Calculations on BaAg2Sn2 [I4/mmm] (+0.75% biaxial strain in the (100) plane) with r2SCAN meta-GGA yield an electronic DOS in a window of about ±0.2 eV centered on the Fermi energy of 0.361 states/eV per atom, a strain-induced change in total energy of 1.066 meV/atom and a half-trace of the in-plane stress tensor (compression negative) of 0.822 GPa. With HSE06 hybrid DFT, we obtain for Sc2Ni2Ge [Immm] (+3% biaxial strain in the (010) plane) an electronic DOS in a window of about ±0.2 eV centered on the Fermi energy of 0.430 states/eV per atom, a strain-induced change in total energy of 19.23 meV/atom and a half-trace of the in-plane stress tensor (compression negative) of 6.378 GPa. With r2SCAN meta-GGA, we obtain for GaAl2N2Sb [I-4m2, No. 119] (fixed GaAl2N2As cell) an electronic DOS in a window of about ±0.2 eV centered on the Fermi energy of 0.226 states/eV per atom, an orientationally averaged unscreened plasma frequency of 4.144 eV, an intraband plasma energy for polarisation parallel to the basal plane of 4.969 eV, a ħω_p,c of 1.454 eV, a product of resistivity and electron mean free path, averaged over directions of 21.40 10⁻¹⁶ Ω m² and a ρλ figure of merit for basal-plane transport of 15.53 10⁻¹⁶ Ω m². With SCAN, we obtain for W3Co [Pm-3n, No. 223] (fixed V3Co cell) an electronic DOS in a window of about ±0.2 eV centered on the Fermi energy of 0.815 states/eV per atom, a near-E_F spin polarization of -25.46 % and a largest single-site spin moment (m_max) of 1.026 μ_B. With r2SCAN+SOC, we obtain for rutile-type RuO2 (-2.25% biaxial strain parallel to (001)) an electronic DOS in a window of about ±0.2 eV centered on the Fermi energy of 0.471 states/eV per atom, a strain-induced change in total energy of 15.27 meV/atom and a half-trace of the in-plane stress tensor (compression negative) of -10.96 GPa. Calculations on NbCd2 [P6/mmm, No. 191] with r2SCAN+rVV10 yield an electronic DOS in a window of about ±0.2 eV centered on the Fermi energy of 0.889 states/eV per atom and a Fermi velocity averaged over the Fermi surface of 2.453 10⁵ m/s. With rVV10, we obtain for TiPt2Se6 [P-3m1] (at 8 GPa) an electronic DOS in a window of about ±0.2 eV centered on the Fermi energy of 0.304 states/eV per atom. Calculations on WAg [P4/nmm] with MS1 yield an electronic DOS in a window of about ±0.2 eV centered on the Fermi energy of 0.393 states/eV per atom. Calculations on MoP2 [Cmc2_1, No. 36] (-1% biaxial strain parallel to (100)) with DFT (PBEsol) yield an electronic DOS in a window of about ±0.2 eV centered on the Fermi energy of 0.172 states/eV per atom, a strain-induced change in total energy of 3.881 meV/atom and a half-trace of the in-plane stress tensor (compression negative) of -4.381 GPa. Calculations on YAg2Zn2 [I4/mmm, No. 139] (+2.4% biaxial strain in (110), no Poisson relaxation) with DFT-LDA yield an electronic DOS in a window of about ±0.2 eV centered on the Fermi energy of 0.563 states/eV per atom. Calculations on MgRh2NiC [P4/mmm] with HSE06 hybrid DFT yield an electronic DOS in a window of about ±0.2 eV centered on the Fermi energy of 0.082 states/eV per atom. Calculations on SnNI [P4/nmm, No. 129] (fixed CeNI cell) with LDA+U yield an electronic DOS in a window of about ±0.2 eV centered on the Fermi energy of 0.762 states/eV per atom. In the lab, Mn2FeMoO6 (R3) shows an ordered moment of 3.8 μB (for Mn, 10 K, powder neutron diffraction). Calculations on Mn2FeMoO6 [R3, No. 146] with optB88-vdW (remark: doubtful) yield an electronic DOS in a window of about ±0.2 eV centered on the Fermi energy of 0.670 states/eV per atom, a near-E_F spin polarization of -50.05 % and a largest single-site spin moment (m_max) of 3.653 μ_B. Calculations on ordered ScSe0.5S0.5 [R-3m, No. 166] with DFT-LDA yield an electronic DOS in a window of about ±0.2 eV centered on the Fermi energy of 0.478 states/eV per atom, a Fermi velocity averaged over the Fermi surface of 4.364 10⁵ m/s, a G_Hill of 58.13 GPa, a Young's modulus E in the Hill approximation of 147.9 GPa, a c11 of 179.7 GPa and a c12 of 61.46 GPa. Calculations on Cu2ZnSnSe3Te [Cm, No. 8] (+1.2% biaxial strain parallel to (001)) with r2SCAN meta-GGA yield an electronic DOS in a window of about ±0.2 eV centered on the Fermi energy of 0.046 states/eV per atom, a strain-induced change in total energy of 1.518 meV/atom and a half-trace of the in-plane stress tensor (compression negative) of 0.816 GPa. With HSE06 hybrid DFT, we obtain for A15 V3Ir [Pm-3n] (+2.4% biaxial strain in the (111) plane) an electronic DOS in a window of about ±0.2 eV centered on the Fermi energy of 0.363 states/eV per atom, a strain-induced change in total energy of 21.23 meV/atom and a half-trace of the in-plane stress tensor (compression negative) of 10.26 GPa. Calculations on CoCu5 [P4/mmm, No. 123] ([001] axis strained by +2.25%, remaining dimensions unchanged) with DFT (PBEsol) yield an electronic DOS in a window of about ±0.2 eV centered on the Fermi energy of 0.591 states/eV per atom, a near-E_F spin polarization of -48.63 %, a largest single-site spin moment (m_max) of 1.649 μ_B, a strain-induced change in total energy of 3.910 meV/atom and an applied uniaxial stress (σ > 0 for tension) of 4.751 GPa. With r2SCAN meta-GGA, we obtain for AgInSn [P42/mmc] an electronic DOS in a window of about ±0.2 eV centered on the Fermi energy of 0.354 states/eV per atom, an orientationally averaged unscreened plasma frequency of 7.382 eV, an intraband plasma energy for polarisation parallel to the basal plane of 7.500 eV, a ħω_p,c of 7.139 eV, a product of resistivity and electron mean free path, averaged over directions of 11.09 10⁻¹⁶ Ω m² and a ρλ figure of merit for basal-plane transport of 10.80 10⁻¹⁶ Ω m². With LAK, we obtain for WPt5Al4 [P4/mmm, No. 123] an electronic DOS in a window of about ±0.2 eV centered on the Fermi energy of 0.486 states/eV per atom. With r2SCAN+rVV10, we obtain for LuScSe2 [P4/mmm, No. 123] an electronic DOS in a window of about ±0.2 eV centered on the Fermi energy of 0.527 states/eV per atom and a Fermi velocity averaged over the Fermi surface of 7.119 10⁵ m/s. With MS1, we obtain for LaMnFeGe2 [I-4m2] (on the lattice of LaMnFeSi2) (remark: doubtful: a control may not isolate what it is meant to, or may not be quite as described) an electronic DOS in a window of about ±0.2 eV centered on the Fermi energy of 0.453 states/eV per atom, a near-E_F spin polarization of 7.04 % and a largest single-site spin moment (m_max) of 3.469 μ_B. With optB88-vdW, we obtain for Lu4S [R-3m, No. 166] (fixed Sc4S cell) an electronic DOS in a window of about ±0.2 eV centered on the Fermi energy of 0.907 states/eV per atom. Calculations on Ti2GeAsTe2 [P-4m2] with r2SCAN meta-GGA yield an electronic DOS in a window of about ±0.2 eV centered on the Fermi energy of 0.341 states/eV per atom. With AM05, we obtain for TaNb2RuN4 [P3m1] an electronic DOS in a window of about ±0.2 eV centered on the Fermi energy of 0.471 states/eV per atom.